monoclinic W2MoS6 (Cm), two-dimensional (2D) nanosheet, 2 layers | PBE+D3(BJ) | calculated smallest direct gap 1.619 eV
InTe (P63/mmc), sheet, 1 layer | DFT-HSE06 | calculated smallest direct gap 2.389 eV; vs observed: InTe (P63/mmc): band gap 2.1 eV (film, 1 layer, scanning tunnelling spectroscopy)
trigonal SrMg2Bi2 (P-3m1), (11-20) surface plane, 9.6 Å film | TPSS | calculated smallest direct gap 0.856 eV
Rb2SnF6 (P-3m1), (10-10) surface, 10.7 Å film | PW91 | calculated smallest direct gap 4.909 eV